Calculated properties

A neutral vacant silver site in MgAg₆Cl₈ in Fm-3m (30-atom simulation cell) was studied in DFT (PBEsol) (remark: doubtful: the moment doesn't fit the electron count, so bands are partly filled on this k-mesh), where its net spin moment of the cell equals 0.506 μB and its largest spin moment on one atom equals 0.027 μB.
Within AM05, K₂TaNbS₆ in Pm (remark: doubtful: the gap is so narrow that the bands may be crossed or inverted) is found to have a calculated band gap of 0.14 eV.
orthorhombic osmium diboride(100) in Pmmn (film thickness 8.6 Å) was studied in r²SCAN+rVV10, where its density of states within about 0.2 eV of the Fermi level equals 0.226 states/eV per atom.
silver chromium diselenide in R3m was studied in r2SCAN meta-GGA, where its largest spin moment on one atom equals 3.157 μB. In the lab, it shows an ordered moment of 2.58 μB (layered R3m, ordered Ag, for Cr, 1.5 K, neutron powder diffraction).
Within DFT (PBEsol), Hf₃SiO₈ in Cmmm is found to have a formation energy of -3.31 eV per atom.
A neutral vacant molybdenum site (site 1 of 3) in WMo₃S₄Se₄ in P3m1 (pure-element reservoirs, 36-atom supercell) was studied in PBE+D3(BJ), where its formation energy equals 5.81 eV.
Within DFT-LDA, a neutral Y-on-Sc antisite in ScGaYAlN4 in Pm (32-atom cell, from the pure elements) (remark: doubtful: it includes the strain energy of another functional's geometry) is found to have a formation energy of 0.24 eV.
lanthanum dodecaboride(001) in Fm-3m (film thickness 3.8 Å) was studied in DFT (PBE), where its density of states within about 0.2 eV of the Fermi level equals 0.199 states/eV per atom.
Within rev-vdW-DF2, a nitrogen substitutional (site 1 of 2) in graphite (carbon) in P6₃/mmc (substituted fraction x = 1/36) is found to have a lattice constant a of 2.461 Å, a lattice constant c of 6.591 Å, a mean distance from the doped site to its 3 nearest neighbours of 1.412 Å and a change in volume per atom of -0.254 %.
SrAl₂Si₂(11-20) in P-3m1 (film thickness 8.4 Å) was studied in PET-OMAD-S (machine-learned potential), where its surface energy equals 0.91 J/m².
thallium indium disulfide in I222 was studied in optB86b-vdW (remark: doubtful: the cell and its end members may not have kept one structure), where its energy of mixing from TlS and InS in the I4/mcm structure equals 1.028 meV/atom.
Within DFT (PBE), the (110) surface plane of rokühnite (H₄FeO₂Cl₂) (film thickness 17.3 Å) is found to have an electron affinity of 3.99 eV.
As substituting for N in In2NSb in P-4m2 (1 in 8) was studied in r2SCAN meta-GGA, where its density of states within about 0.4 eV of the Fermi level equals 0.358 states/eV per atom.
Within AM05, a neutral vacant rubidium site (8-fold site) in Rb₂Hf₂O₅ in P4/mmm (36-atom simulation cell) (remark: doubtful: the moment doesn't fit the electron count, so bands are partly filled on this k-mesh) is found to have a net spin moment of the cell of 0.553 μB and a largest spin moment on one atom of 0.039 μB.
ordered Na₀.₅Li₀.₅S in C2/m was studied in HSE06@PBE, where its calculated band gap equals 2.48 eV.
MnCoNi₆ in P4/mmm was studied in DFT (PBEsol), where its lattice constant a equals 3.486 Å and its lattice constant c equals 7.003 Å.
Within revPBE+D3(BJ), Li2Ag2SO in Immm (remark: doubtful: it includes the strain energy of another functional's geometry) is found to have a formation energy of -0.83 eV per atom.
The (100) surface of PtAu5 in C2/m (14.2 Å film) was studied in DFT (PBE), where its mean distance to the nearest neighbour equals 2.883 Å, its distance between the film's outermost nuclei equals 11.86 Å and its shortest distance between two atoms equals 2.875 Å.
ordered HgS₀.₅Se₀.₅(11-20) in P3m1 (film thickness 8.7 Å) was studied in DFT-LDA (remark: doubtful: it includes the strain energy of another functional's geometry), where its surface energy equals 0.25 J/m².
Within SevenNet-l3i5 (machine-learned potential), a neutral Ga-on-In antisite in ScInGa2O6 in R3 (40-atom cell, from the pure elements) is found to have a formation energy of -0.45 eV.
Within r²SCAN+rVV10, Fe₃Ni₂(001) in C2/m (film thickness 16.5 Å) is found to have a density of states within about 0.2 eV of the Fermi level of 0.801 states/eV per atom, a spin polarisation near the Fermi level of -66.71 % and a largest spin moment on one atom of 2.969 μB.
Within DFT (PBE), a substitutional indium impurity at the tantalum site (site 1 of 2) in tantalum mononitride in P6₃/mmc (substituted fraction x = 1/16) is found to have a substitution energy of 4.82 eV.
Within PET-OMat-S (machine-learned potential), neutral aluminum on the gallium site (next to 4 As) in Ga₂Al₂As₃Sb in R3m (pure-element reservoirs, 32-atom supercell) is found to have a formation energy of -0.28 eV.
The (110) surface of MnFeNi in I4mm (6.9 Å film) was studied in MACE-MPA-0 (machine-learned potential), where its surface energy equals 2.31 J/m².
A two-dimensional (2D) nanosheet of ordered Sb₂Se₀.₅Te₂.₅ in Cm (2-layer stack) was studied in PBE+D3(BJ), where its mean electron effective mass equals 0.10 electron masses.
Within DFT (PBE), Li2SnF6 in P-31m is found to have a volume of 11.3 Å³ per atom.
Within GFN1-xTB (tight binding), In₂Ga₂N₃As in Cm is found to have a volume of 17.0 Å³ per atom.
HfSnS₂Se₂ in Cm was studied in DFT (PBE) (remark: doubtful: it includes the strain energy of another functional's geometry), where its formation energy equals -0.84 eV per atom.
Within DFT (PBE), a substitutional cesium impurity at the rubidium site in vacancy-ordered double perovskite rubidium hexachloroplatinate(IV) (substituted fraction x = 1/8) (remark: doubtful: it includes the strain energy of another functional's geometry) is found to have a substitution energy of -0.08 eV.
Ga₂Al₃P₃As₂ in Imm2 was studied in DFT-LDA, where its hole mass (harmonic mean over directions) equals 0.222 m_e.
Neutral interstitial lithium in GeSb₂SeTe₃ in R3m (28-atom simulation cell) was studied in rev-vdW-DF2, where its largest shift of a host atom equals 0.153 Å.
Within PBEsol+D3(BJ), a two-dimensional (2D) nanosheet of BiInSe₃ in R3m (2-layer stack) (remark: doubtful) is found to have an electron affinity of 5.24 eV.